Calculated properties

* titanium disilicide [I4/mmm]: PBEsol mean atomic volume 13.9 Å3/atom; vs expt.: TiSi2 (Fddd): volume = 14.14 Å³/atom (diffraction)
* Sc₂BiFeO₆ [R3], +3% isotropic strain within the (112̄0) plane: PBEsol max. atomic spin moment m_s 3.926 Bohr magnetons, strain-induced change in total energy 12.92 meV atom⁻¹, half-trace of the in-plane stress tensor (compression negative) 5.677 GPa
* alpha-quartz silicon(IV) oxide [P3₂21], -2% isotropic strain within the (0001) plane: non-SCC DFTB (tight binding) (remark: without LO-TO splitting) ω_max(Γ) 1170 cm^-1; vs expt.: unstrained SiO2 (P3221): highest zone-centre phonon = 1157 cm⁻¹ (1.5 K, infrared reflectivity fit)
* defect chalcopyrite CdGa2Te4 [I-4]: PW91 calculated direct gap E_g,dir 1.199 eV
* B2 CoFe [Pm-3m]: MEAM (force field) structural energy difference relative to the Imma form -0.57 meV atom⁻¹
* Pd₂AuAg [C2/m], at p = 10 GPa: PBE calculated electronic band gap 0.00 eV
* spinel trisilicon tetranitride: mBJ calculated electronic band gap 4.64 eV; vs expt.: band gap = 4.8 eV (cubic spinel, powder, soft X-ray absorption and emission spectroscopy)
* IrRhCu₆ [P6̄m2], at p = 8 GPa: PBEsol relative volume change -3.612 %
* potassium metaniobate [P4mm]: PBEsol mean atomic volume 12.8 Å3/atom; vs expt.: volume = 12.98 Å³/atom (diffraction)
* GaBP2 [P3m1]: vdW-DF-C09 electron effective mass 0.31 mₑ
* Tl-1201 (Sr₂CuTlO₅): PBE mean atomic volume 14.2 Å3/atom
* NiCu₃Al₄ [P4/mmm]: LDA electronic density of states near the Fermi level (within about 0.2 eV) 0.234 states/eV per atom
* ZrN [P63/mmc], -0.75% uniaxial strain along [11-20]: CHGNet 0.3.0 (machine-learned potential) mean atomic volume 12.2 Å3/atom; vs expt.: unstrained ZrN (Fm-3m): volume = 11.99 Å³/atom (diffraction)
* Pb4SSe3 [P4/mmm], -3% uniaxial strain along [001]: GFN1-xTB (tight binding) (remark: without LO-TO splitting) ω_max(Γ) 269 cm^-1
* Pt3Se4Te2 [P-3m1], P-3m1 order with 67% unlike pairs: PBE+D3(BJ) calculated electronic band gap 0.00 eV
* ordered Cd₀.₅Zn₀.₅Se [P3m1], at p = 6 GPa: PBE+D3+SOC orientationally averaged effective hole mass (harmonic average) 0.256 mₑ
* CoBi₂GeO₆ [R3]: LDA electronic density of states near the Fermi level (within about 0.2 eV) 0.622 states/eV per atom, spin polarisation near the Fermi level -99.76 %, max. atomic spin moment m_s 2.476 Bohr magnetons
* FePdSi4 [R-3m], -0.75% biaxial strain in the (0001) plane: r2SCAN mean atomic volume 14.0 Å3/atom
* Ruddlesden-Popper Sr₂ZrO₄ [I4/mmm], +0.8% isotropic strain within the (001) plane: rigid-ion Morse (force field) mean atomic volume 16.0 Å3/atom
* ordered W₀.₅Mo₀.₅Se₂ [P6̄m2], under uniaxial strain of -1.5% in the [0001] direction: PBE+D3(BJ) strain-induced change in total energy 1.104 meV atom⁻¹, stress along the uniaxial loading direction (positive for tension) -1.120 GPa
* SiCO4 [P2], +3% biaxial strain in the (001) plane: PBEsol (remark: without LO-TO splitting) ω_max(Γ) 1246 cm^-1
* aluminium: LDA electronic density of states near the Fermi level (within about 0.2 eV) 0.378 states/eV per atom, average Fermi velocity 15.00 10⁵ m/s
* PtNi₃ [C2/m], uniaxial [001] strain of +1%, laterally clamped: PBE net spin moment 0.60 μ_B/atom; vs expt.: unstrained Ni0.75Pt0.25 (alloy): saturation moment per atom = 0.44 μB
* Pb₂GaNbO₆ [P4/mmm], +1% isotropic strain within the (100) plane: MACE-MPA-0 (machine-learned potential) strain-induced change in total energy 2.282 meV atom⁻¹, half-trace of the in-plane stress tensor (compression negative) 2.717 GPa